tetragonal Ca₃Sc₂O₆ in I4/mmm by DFT-LDA => volume 13.1 Å^3/atom
La4Ru4AlGa in C2, +1.2% biaxial strain in the (100) plane by HSE06 hybrid DFT => volume 22.2 Å^3/atom
AgSc2AsSe2 in I-4m2 by optB88-vdW => volume 27.9 Å^3/atom
orthorhombic CoPt in Pmma, at 20 GPa by HSE06 hybrid DFT => volume 12.9 Å^3/atom; vs measured: CoPt (P4/mmm) at ambient pressure: volume 13.34 Å³/atom (diffraction)
tetragonal carbon dioxide in P4₂/mnm by r2SCAN+D4 => volume 13.5 Å^3/atom; vs measured: CO2 (Pa-3): volume 14.82 Å³/atom (150 K, diffraction)
Ta7In in Cmmm, at 6 GPa by r2SCAN meta-GGA => volume 17.9 Å^3/atom
orthorhombic PdAgCuS₄ in Imma by DFT (PBEsol) => volume 18.0 Å^3/atom
triclinic C₈H₂₆Al₂N₄ in P1̄, at 3 GPa by r2SCAN+D3(BJ) => volume 6.9 Å^3/atom
PdO2F5 in P1, +2.4% uniaxial strain along [001] by rev-vdW-DF2 => volume 12.7 Å^3/atom
V3MoC4 in I4/mmm by DFT (PBEsol) => volume 9.1 Å^3/atom
stannite-type silver zinc tin sulfide by SCAN => volume 22.7 Å^3/atom
cubic NaAu₃HfTe₄ in P4̄3m, +1.2% biaxial strain in the (001) plane by r2SCAN meta-GGA => volume 31.3 Å^3/atom
trigonal ordered MgS₀.₁₂₅Se₀.₈₇₅ in P3m1, -1.5% biaxial strain in the (0001) plane by HSE06 hybrid DFT => volume 25.3 Å^3/atom
hexagonal V₂MoTiN₄ in P6̄m2 by MACE-MPA-0 (machine-learned potential) => volume 9.4 Å^3/atom
orthorhombic CH₄P₂Se in P2₁2₁2, at 0.5 GPa by BEEF-vdW => volume 18.2 Å^3/atom
Pt7Sn in Fm-3m by PET-OMat-S (machine-learned potential) => volume 16.1 Å^3/atom
orthorhombic LaCrB₄ in Cmmm by OFR2 => volume 10.8 Å^3/atom
tetragonal Al₃Sc₂In₂N₇ in I4/mmm, -0.75% biaxial strain in the (001) plane by r2SCAN meta-GGA => volume 10.5 Å^3/atom
trigonal LaSnTe₃ in P3̄1m by HSE06+D3 => volume 39.2 Å^3/atom
Cd3Hg2S3Te2 in I-4m2 by PET-OMAD-S (machine-learned potential) => volume 28.5 Å^3/atom
monoclinic Ag₃Cd₂SbO₆ in C2/m by r2SCAN meta-GGA => volume 15.0 Å^3/atom
rhombohedral K₂ScTlCl₆ in R3, R3 order with 100% unlike pairs by PET-OMat-S (machine-learned potential) => volume 32.9 Å^3/atom
α-silver gallium oxide in R3̄m, +0.75% biaxial strain in the (0001) plane by DFT (PBEsol) => volume 12.1 Å^3/atom; vs measured: unstrained AgGaO2 (Pna21): volume 13.59 Å³/atom (293 K, diffraction)
monoclinic Pd₆Ni in C2/m by DFT (PBEsol) => volume 14.1 Å^3/atom
monoclinic Ag₅BiO₅ in C2/m by r2SCAN meta-GGA => volume 14.6 Å^3/atom
monoclinic Ge₆Se₅Te in C2/m, -0.5% uniaxial strain along [010] by DFT (PBEsol) => volume 22.1 Å^3/atom
orthorhombic ordered Mg₀.₂₅Cd₀.₂₅Hg₀.₅Se in Pmm2 by PET-OMAD-S (machine-learned potential) => volume 27.9 Å^3/atom
In2Cu3SnSb3 in Cm, +3% uniaxial strain along [010] by PET-MAD-S 1.6 (machine-learned potential) => volume 22.4 Å^3/atom
hexagonal LaNiSb in P6₃/mmc by r2SCAN meta-GGA => volume 23.8 Å^3/atom
Zr4N3 in C2/m by PET-MAD-S 1.6 (machine-learned potential) => volume 14.0 Å^3/atom
trigonal LaAgSeSO₈ in P3m1, +2.4% biaxial strain in the (0001) plane by PET-MAD-S 1.6 (machine-learned potential) => volume 16.1 Å^3/atom
tetragonal ordered FrNa₀.₅Li₀.₅Se in P4̄m2 by r2SCAN meta-GGA => volume 32.8 Å^3/atom